Computed values

Crystal  Space group  Case  Functional  Remark  Result  expt.
MoRu3 intermetallic  P6_3/mmc, hexagonal  (0001) face, 4.3 Å thick film  DFT (PBEsol)  -  surface energy σ 2.72 J m-2  -
Ti2PbC MAX phase  -  Hf_Ti, 1 in every 16 substituted  DFT-LDA  -  N(E) within ~0.4 eV of E_F 0.528 states/eV per atom  -
Bi2SeS2  Pm, monoclinic  -  DFT-LDA  doubtful: it includes the strain energy of another functional's geometry  mixing energy relative to Bi2S3 and Bi2Se3 in the R-3m structure 11.32 meV per atom  -
MnZnCl4  C2/m  sheet, 2 layers  rVV10  -  mean distance to the closest neighbouring atom 2.513 Å; thickness d from the bottommost to the topmost atom 8.597 Å; average layer-to-layer distance 5.794 Å  -
In3Ga2AlN6 (indium gallium aluminum nitride)  Cm, monoclinic  neutral V_N (next to 1 Al, 2 Ga and 1 In), 36-atom simulation cell, with respect to the elemental phases  MACE-MPA-0 (machine-learned potential)  -  E_f 2.67 eV  -
CdMnTe2  P-3m1  (11-20) surface, 8.1 Å film  DFT-LDA  -  largest local magnetic moment (spin contribution) 4.172 μB  -
ScInN2 (scandium indium nitride)  P2/m, monoclinic  -  TPSS  -  electron effective mass 0.32 mₑ  -
CdCl2 (cadmium chloride)  R-3m, rhombohedral  two-dimensional crystal, 4 ML  HSE06@PBE  -  calculated bandgap energy 4.92 eV  bulk CdCl2 (R-3m): band gap = 6.4 eV (single crystal, near-normal-incidence reflectance)
Si5C3  P-43m  neutral C vacancy, 32-atom cell  r²SCAN+rVV10  -  calculated width of the largest electronic gap close to E_F 0.219 eV; calculated HOMO-LUMO energy gap ΔE_HL 0.219 eV  -
HfIr3 intermetallic  -  (111) slab, ca. 9 Å thick  DFT-LDA  -  E_vac − E_F 5.13 eV  -
VMoS2Te2  P-6m2, hexagonal  -  r2SCAN meta-GGA  doubtful  N(E) within ~0.4 eV of E_F 0.514 states/eV per atom; DOS spin polarization near E_F 2.64 %  -
GeSn5N8  Pm  -  DFT (PBEsol)  -  calculated density 5.907 g/cc; mean distance to the closest neighbouring atom 1.979 Å; cell length a 8.564 Å; lattice parameter b 3.371 Å; cell parameter along the c axis 8.682 Å; β (conventional cell) 119.2 °  -
2H β-GaSe  -  two-dimensional crystal, number of layers: 1  HSE06+D3(BJ)  -  calculated bandgap energy 2.95 eV  GaSe (P63/mmc): band gap = 3.5 eV (film, doped, 1 layer, 77 K, scanning tunnelling spectroscopy)
MoSSe  -  neutral Se-on-S antisite in a sheet, 36-atom cell  HSE06 hybrid DFT  doubtful  electron affinity (EA) 3.62 eV  -
TiNbGe4  F222  (110) surface, 4.4 Å film  DFT (PBE)  -  N(E) within ~0.2 eV of E_F 0.428 states/eV per atom  -
TiP-type HfP  -  -  r²SCAN+D3(BJ)-ATM+SOC  -  N(E) within ~0.4 eV of E_F 0.266 states/eV per atom  -
AlP (aluminum phosphide)  -  (110) slab, ~8 Å thick, outermost P replaced by N  r²SCAN+D4  -  VBM depth below vacuum 5.13 eV  -
WMo3S6Se2  Pmm2, orthorhombic  neutral S_Mo (next to 2 S and 4 Se), 24-atom simulation cell, with respect to the elemental phases  r²SCAN+D3(BJ)  -  E_f 5.93 eV  -
phenacite-type Ge3N4(0001)  -  7.8 Å thick film  DFT (PBE)  -  electron affinity (EA) 5.22 eV  -
FeCoB2 (iron cobalt boride)  Pmn2_1, orthorhombic  -  DFT (PBE)  -  magnetic moment 0.27 μB/atom  -
zinc-blende GaP  F-43m  (110) surface, 11.7 Å film  DFT (PBE)  -  electron affinity (EA) 4.12 eV  electron affinity = 3.45 eV (single crystal, (110) face, cleaved surface, approximate preliminary value, photoemission)
Si3CGe2  I-4m2, tetragonal  -  PET-OMat-S (machine-learned potential)  -  E_f 0.27 eV/atom  -
InAlN2 (indium aluminum nitride)  R3m, rhombohedral  C_N (next to 1 Al and 3 In), 1 in every 14 substituted  DFT (PBEsol)  -  cell length a 3.298 Å; cell parameter along the c axis 16.53 Å; doped-site bond distance d_avg, averaged over the 4 nearest neighbours 2.066 Å; volumetric strain based on volume per atom 0.664 %  -
Sn4As3 (tin arsenide)  R-3m, rhombohedral  -  DFT (PBEsol)  -  N(E) within ~0.4 eV of E_F 0.326 states/eV per atom  -
SnSi5C6  R3, rhombohedral  N_C (site 4 of 4), 1 in every 12 substituted  MS2  doubtful: it includes the strain energy of another functional's geometry  energy of substitution 0.91 eV  -
Pt2Al3  P-3m1  (10-10) surface, 14.6 Å film  vdW-DF-cx  -  E_vac − E_F 4.74 eV  -
GaAl3N4 (gallium aluminum nitride)  Cm, monoclinic  -  HSE06@PBE  -  calculated bandgap energy 4.66 eV  Al0.75Ga0.25N (alloy, wurtzite, P63mc): band gap = 5.25 eV (film, 300 K, deep-UV photoluminescence)
Al3Co  Pm-3m  (111) surface, 10.8 Å film  DFT-LDA  -  E_vac − E_F 4.45 eV  -
Ga4AlP5 (gallium aluminum phosphide)  Imm2, orthorhombic  -  DFT (PBEsol)  -  cell volume per atom 20.2 Å^3/atom  -
Hf4TiN5 (hafnium titanium nitride)  I4/mmm, tetragonal  Nb_Hf (site 2 of 2), 1 in every 20 substituted  r2SCAN meta-GGA  doubtful  energy of substitution 1.36 eV  -
MgPb4SnS6 (magnesium lead tin sulfide)  P2/m, monoclinic  -  DFT (PBEsol)  doubtful: it includes the strain energy of another functional's geometry  E_f -0.66 eV/atom  -
theta-Al2O3  C2/m  neutral O vacancy (site 3 of 3), 30-atom cell  r2SCAN meta-GGA  -  calculated width of the largest electronic gap close to E_F 3.901 eV; calculated HOMO-LUMO energy gap ΔE_HL 3.901 eV  undoped Al2O3 (θ, C2/m): band gap = 7.4 eV